DFT results

HSE03 run on Bi5SbS3Te6, sheet finished: calculated largest energy gap near the Fermi level = 1.009 eV, calculated energy gap between occupied and unoccupied states = 1.009 eV
PBEsol run on MgMnVP2O8F2 (P-1), neutral F vacancy, 30-atom cell finished: calculated largest energy gap near the Fermi level = 0.785 eV, calculated energy gap between occupied and unoccupied states = 0.000 eV
r²SCAN run on chalcopyrite zinc germanium diarsenide finished: calculated largest energy gap near the Fermi level = 0.576 eV, calculated energy gap between occupied and unoccupied states = 0.576 eV [measured: band gap = 1.15 eV]
HSE06 run on AsB₂P (I-42d, #122), Sn incorporated on the As sublattice, 1 of 10 replaced finished: calculated largest energy gap near the Fermi level = 1.634 eV, calculated energy gap between occupied and unoccupied states = 0.000 eV
TASK run on ReSTe (F-43m, #216) finished: calculated largest energy gap near the Fermi level = 0.376 eV, calculated energy gap between occupied and unoccupied states = 0.376 eV
LDA+U run on O₆RhSr₃Y (R-3c, #167), Ir incorporated on the Rh sublattice, 1 of 4 replaced finished: calculated largest energy gap near the Fermi level = 1.914 eV, calculated energy gap between occupied and unoccupied states = 1.914 eV
HSE06 run on Cd3Zn4S7 (Cm), neutral Zn vacancy (site 4 of 4), 28-atom cell finished: calculated largest energy gap near the Fermi level = 2.483 eV, calculated energy gap between occupied and unoccupied states = 0.000 eV
HSE06 run on MgZn3S3Te (Pm), Li substituting for Zn (site 3 of 3), 8.33% Li finished: calculated largest energy gap near the Fermi level = 1.811 eV, calculated energy gap between occupied and unoccupied states = 0.000 eV
r²SCAN run on As₂InRbZn (C2/m, #12), Cu incorporated on the Zn sublattice, 1 of 6 replaced finished: calculated largest energy gap near the Fermi level = 0.643 eV, calculated energy gap between occupied and unoccupied states = 0.000 eV
LC-ωPBE run on O₄TaV (I4₁md, #109) finished: calculated largest energy gap near the Fermi level = 8.558 eV, calculated energy gap between occupied and unoccupied states = 8.558 eV, largest single-site spin moment (m_max) = 1.649 μB
r2SCAN+D3(BJ) run on selenium monosulfide (SeS) (P1, #1), Sb incorporated on the Se sublattice (site 1 of 3), 1 of 12 replaced finished: calculated largest energy gap near the Fermi level = 0.646 eV, calculated energy gap between occupied and unoccupied states = 0.154 eV
HSE06 run on NiAs-type magnesium telluride (P6₃/mmc, #194), Ca incorporated on the Mg sublattice, 1 of 24 replaced finished: calculated largest energy gap near the Fermi level = 1.568 eV, calculated energy gap between occupied and unoccupied states = 1.568 eV [measured: undoped MgTe (phase not stated): band gap = 3.49 eV]
HISS run on As₅Ga₈P₃ (P2, #3), neutral Ga-on-As antisite defect (site 2 of 3), 32 atoms per supercell (remark: doubtful) finished: calculated largest energy gap near the Fermi level = 0.976 eV, total magnetic moment per cell = 2 μB, largest single-site spin moment (m_max) = 0.228 μB
evGW@r2SCAN run on InNa₃O₈P₂ (C2/m, #12) finished: calculated largest energy gap near the Fermi level = 7.196 eV, calculated energy gap between occupied and unoccupied states = 7.196 eV
HSE06 run on Pt₂SSe₃, Sb incorporated on the Se sublattice (site 5 of 6) in a sheet, doped with 16.7% antimony finished: calculated largest energy gap near the Fermi level = 1.182 eV, calculated energy gap between occupied and unoccupied states = 0.000 eV
PBEsol run on Al₂Ga₆NP₇ (R3m, #160), Se incorporated on the P sublattice (site 3 of 7), 1 of 21 replaced (remark: doubtful: it relaxed to a cell whose proportions differ from the given one's by over 8%) finished: calculated largest energy gap near the Fermi level = 0.210 eV, calculated energy gap between occupied and unoccupied states = 0.000 eV
HSE06 run on Ga₃NP₂ (Imm2, #44) finished: calculated largest energy gap near the Fermi level = 1.163 eV, calculated energy gap between occupied and unoccupied states = 1.163 eV
r²SCAN run on Cd₂Hg₃Te₈Zn₃ (P-4, #81), Al incorporated on the Zn sublattice (site 2 of 2), 1 of 6 replaced finished: calculated largest energy gap near the Fermi level = 0.595 eV, calculated energy gap between occupied and unoccupied states = 0.000 eV
HSE06+D3(BJ) run on SSe₂ (P2₁, #4), neutral vacant S site, 48 atoms per supercell finished: calculated largest energy gap near the Fermi level = 1.531 eV, calculated energy gap between occupied and unoccupied states = 1.531 eV
HSE06+D3(BJ) run on Ga₁₁GeS₆Se₆ (P31m, #157), close dopant pair finished: calculated largest energy gap near the Fermi level = 1.172 eV, calculated energy gap between occupied and unoccupied states = 1.172 eV
HSE06 run on Al₃As₂Sb (Pm, #6), neutral vacant As site (site 3 of 4), 48 atoms per supercell finished: calculated largest energy gap near the Fermi level = 0.369 eV, calculated energy gap between occupied and unoccupied states = 0.369 eV, total magnetic moment per cell = 1 μB, largest single-site spin moment (m_max) = 0.170 μB
HISS run on O₃SbTl (R-3, #148), neutral vacant O site, 30 atoms per supercell finished: calculated largest energy gap near the Fermi level = 2.634 eV, calculated energy gap between occupied and unoccupied states = 2.634 eV
HSE06 run on BBaNaO₃ (C2/m, #12) finished: calculated largest energy gap near the Fermi level = 5.480 eV, calculated energy gap between occupied and unoccupied states = 5.480 eV
PBE0-1/3 run on AlB₂LuO₆ (R-3, #148) finished: calculated largest energy gap near the Fermi level = 9.475 eV, calculated energy gap between occupied and unoccupied states = 9.475 eV
HSE06+D3(BJ) run on epsilon-InSe (P-6m2), Sc substituting for In (site 1 of 2), 1 in 16 finished: calculated largest energy gap near the Fermi level = 0.963 eV, calculated energy gap between occupied and unoccupied states = 0.963 eV [measured: undoped InSe (P-6m2): band gap = 1.31 eV (4 K, near-band-edge photoluminescence peak)]
HSE06 run on Cl₂Hg₂P (C2/m, #12), Ag incorporated on the Hg sublattice (next to 1 Cl and 1 P), 1 of 12 replaced finished: calculated largest energy gap near the Fermi level = 1.354 eV, calculated energy gap between occupied and unoccupied states = 0.817 eV, total magnetic moment per cell = 1 μB, largest single-site spin moment (m_max) = 0.308 μB
HSE06 run on half-Heusler GaLiSi finished: calculated largest energy gap near the Fermi level = 0.562 eV, calculated energy gap between occupied and unoccupied states = 0.562 eV
HSE06 run on AlAs₄Ga₂In (Pmm2, #25), neutral Al-on-In antisite defect, 32 atoms per supercell finished: calculated largest energy gap near the Fermi level = 1.379 eV, calculated energy gap between occupied and unoccupied states = 1.379 eV
r2SCAN+D3(BJ)-ATM run on O₈Si₃Zn₂ (C2/m, #12), Ga incorporated on the Zn sublattice, 1 of 6 replaced finished: calculated largest energy gap near the Fermi level = 2.838 eV, calculated energy gap between occupied and unoccupied states = 0.301 eV
PBEsol+D3 run on MgS₂Se₂Zn₃ (R3m, #160), neutral native Zn interstitial, 32 atoms per supercell finished: calculated largest energy gap near the Fermi level = 0.513 eV, calculated energy gap between occupied and unoccupied states = 0.000 eV
rMS-RPBEl run on Al₇C₄GeO₄ (C2/m, #12), widely separated impurity pair finished: calculated largest energy gap near the Fermi level = 1.068 eV, calculated energy gap between occupied and unoccupied states = 1.068 eV
HSE06 run on Ge₈SSe₅Te₂ (Pm, #6), Sb incorporated on the Ge sublattice (site 6 of 8), 1 of 16 replaced finished: calculated largest energy gap near the Fermi level = 0.602 eV, calculated energy gap between occupied and unoccupied states = 0.000 eV